PBEsol run on GaAlPSb (R3m), (11-20) surface, 4.1 Å film finished: computed smallest direct gap = 1.747 eV
HSE06@PBE run on Ga2PAs (P3m1) finished: computed smallest direct gap = 1.623 eV [measured: GaP0.5As0.5 (alloy, F-43m): smallest direct gap = 2.04 eV (polycrystal, 1e+17 carriers per cm³, 300 K, electroreflectance)]
r2SCAN run on Al2GaB3N3P3 (P31m), (10-10) surface plane, 4.8 Å thin film finished: computed smallest direct gap = 1.949 eV
PW91 run on Li2HfN2 (P-3m1), (10-11) surface plane, 5.0 Å thin film finished: computed smallest direct gap = 2.066 eV
HSE06 run on zinc-blende AlAs (F-43m) finished: computed smallest direct gap = 2.617 eV [measured: smallest direct gap = 3.1 eV (zincblende, low temperature)]
r²SCAN+rVV10 run on Sr2MgB2O6 (C2/m), (100) surface, 4.0 Å film finished: computed smallest direct gap = 3.086 eV [measured: bulk Sr2MgB2O6 (C2/m): optical gap = 7.21 eV (single crystal, UV cut-off edge in transmission)]
HSE06 run on Sc2GaN3 (Cmc21), (100) surface, 5.4 Å film finished: computed smallest direct gap = 1.885 eV
r²SCAN+rVV10 run on AlCl3 (C2/m) finished: computed smallest direct gap = 5.867 eV